Simulation summary

MgGa2SnAs4 in I-42m, No. 121 / mTASK / harmonic mean of the directional hole effective masses: 0.199 m0
Sn2Ge3 in C2/m, neutral Ge vacancy (site 1 of 3), 30-atom cell, Ge-rich / DFT (r2SCAN) / defect formation energy: 1.72 eV
Y4ZnGa3 in Pmm2, No. 25, silicon substituting for gallium (site 3 of 3), 1/12 substitution / DFT (r2SCAN) / electronic density of states near the Fermi level (within about 0.4 eV): 0.797 states/eV per atom
Cs2NaLaBr2Cl4 in I4/mmm, No. 139 / DFT (PBEsol) / density: 3.537 g/cc / nearest-neighbor distance averaged over all atoms: 2.976 angstrom / length of lattice vector a: 7.706 angstrom / cell length c: 11.53 angstrom / average distance from Cl to its 2 nearest neighbors: 2.724 angstrom / average distance from Br to its 2 nearest neighbors: 2.883 angstrom
Ag3CdHg2P3S12 in C2, No. 5 / hybrid DFT (HSE06) / volume: 24.8 Å³ per atom
AuCu2InS4 in I-42m, No. 121 / hybrid DFT (HSE06) (remark: doubtful: the average over energy may be far from the value at the Fermi level itself, and can even change the other way) / electronic density of states near the Fermi level (within about 0.4 eV): 0.480 states/eV per atom
InGaBP3 in Imm2, No. 44, neutral antisite gallium on the phosphorus sublattice (next to 2 B), 30-atom simulation cell, with respect to the elemental phases / r2SCAN+SOC (remark: doubtful: it includes the strain energy of another functional's geometry) / defect formation energy: 0.74 eV
Cs2PdTe2 in Immm, No. 71, (010) surface plane, 8.2-Å-thick slab / DFT (r2SCAN) / electron affinity χ: 2.73 eV
CsK2At3 in P-3m1, (11-20) surface, 10.4 Å film / MS-PBEl / ionization potential: 5.12 eV
Mg2ZnAl3Sb3Te3 in Cm, No. 8 / hybrid DFT (HSE06) (remark: doubtful) / electron band mass: 0.12 m0
Ba4CaTe5 in R-3m, (11-20) surface, 4.8 Å film / DFT (r2SCAN) / calculated electronic band gap: 2.72 eV
AlB2-type TaB2 / DFT (LDA) / electronic density of states near the Fermi level (within about 0.4 eV): 0.306 states/eV per atom
cinnabar (HgS) in P3221, No. 154, rhenium substituting for mercury, 1/12 substitution / rVV10 / total magnetic moment per cell: 1.011 μB / maximum local spin moment: 0.785 μB
SrRuOsO6 in P312, No. 149, nitrogen substituting for oxygen, 5.56% N substitution / DFT (LDA) (remark: doubtful: the moment doesn't fit the electron count, so bands are partly filled on this k-mesh) / total magnetic moment per cell: 0.657 μB / maximum local spin moment: 0.644 μB
SrMg2Sn2 in Cmme, No. 67, germanium substituting for tin (4-fold site), 1/12 substitution / optB88-vdW / electronic density of states near the Fermi level (within about 0.4 eV): 0.206 states/eV per atom
tetragonal SnTiO3 in P4mm / TASK / harmonic mean of the directional hole effective masses: 0.504 m0
scheelite ScVO4, (001) surface plane, 13.2-Å-thick slab / HISS / calculated electronic band gap: 4.84 eV [experiment: bulk ScVO4 (I41/amd): optical gap 3.49 eV (77 K, lowest band of the luminescence excitation spectrum)]
Sn3Si4 in C2/m, No. 12, neutral tin self-interstitial, 42-atom supercell / HISS (remark: doubtful: the cell, or its vacuum, may be too small for this result) / electronic density of states near the Fermi level (within about 0.4 eV): 0.089 states/eV per atom
YIrSn in Pnma / DFT (r2SCAN) / electronic density of states near the Fermi level (within about 0.4 eV): 0.511 states/eV per atom
chalcopyrite AgAlSe2 in I-42d, Zr substituting for Al, 1 in 10 / DFT (r2SCAN) / total magnetic moment per cell: 1 μB / maximum local spin moment: 0.605 μB
V2S in P4/nmm, No. 129, atomically thin sheet, 2L / HSE06+D3(BJ) / electronic density of states near the Fermi level (within about 0.2 eV): 0.518 states/eV per atom
Pu2Pt2In in P4/mbm, (100) surface, 3.8 Å film / DFT (r2SCAN) (remark: not the ground state; doubtful: it includes the strain energy of another functional's geometry) / surface energy σ: 1.24 J/m²
rock-salt InP, germanium substituting for phosphorus, 1/16 substitution / hybrid DFT (HSE06) / electronic density of states near the Fermi level (within about 0.4 eV): 0.370 states/eV per atom
ordered In0.5Al0.5As0.5Sb0.5 in Pm, No. 6, neutral vacancy on the antimony sublattice (next to 2 Al and 2 In), 24-atom supercell / DFT (r2SCAN) / average nearest-neighbor outward relaxation at the defect site: -0.135 angstrom / greatest distance moved by any host atom: 0.832 angstrom
fcc NpH2 / DFT (PBEsol) (remark: not the ground state) / length of lattice vector a: 5.147 angstrom [experiment: a = 5.343 Å]
SrRhZn in Pnma, No. 62, (010) surface plane, 9.0-Å-thick slab / DFT (PBEsol) / workfunction: 3.17 eV
Pd2AgAuSb8 in I4/mmm, No. 139 / WC / electronic density of states near the Fermi level (within about 0.4 eV): 0.398 states/eV per atom
VPdAu in I4mm, No. 107, (110) surface plane, 3.9-Å-thick slab / DFT (r2SCAN) (remark: doubtful) / net magnetization: 0.96 Bohr magnetons per atom
BaCa2MgSn2O8 in P-3, No. 147 / hybrid DFT (HSE06) (remark: doubtful) / harmonic mean of the directional hole effective masses: 2.192 m0
IrCo2NiGa4 in R-3m, No. 166 / vdW-DF-C09 / net magnetization: 0.16 Bohr magnetons per atom
Pt5Al in Cmmm, No. 65 / DFT (r2SCAN) / length of lattice vector a: 3.896 angstrom / cell parameter along the b axis: 11.72 angstrom / cell length c: 3.925 angstrom / density: 18.58 g/cc / nearest-neighbor distance averaged over all atoms: 2.711 angstrom / shortest interatomic distance: 2.688 angstrom
Hf2SnS4Se2 in P3m1, No. 156, neutral vacancy on the sulfur sublattice (site 3 of 4), 36-atom simulation cell, with respect to the elemental phases / PET-MAD-S 1.6+D3(BJ) (machine-learned potential) / defect formation energy: 2.08 eV